PET-OMAD-S+D3(BJ) (machine-learned potential) gives ordered Zr0.5Ti0.5O2 (P-4m2, tetragonal) (20 GPa) a volume per atom of 9.3 Å3/atom.

DFT (PBE) predicts that Ba3SrNb2O9 (P-3m1, trigonal) has a volume per atom of 16.1 Å3/atom. Measurements on Ba3SrNb2O9 (P63/mmc) find a volume of 16.33 Å³/atom (diffraction).